Computed values

## Cr4Nb2Si5 in Ibam, #72
GGA-PBE results
atomic volume: 13 Å³/atom

## ScAlO3 (scandium aluminate) in R3c, #161, uniaxial [1-100] strain of +1%
GGA-PBEsol results
atomic volume: 10 Å³/atom
experimental value: unstrained ScAlO3 (Pnma): volume = 9.30 Å³/atom (293 K, diffraction)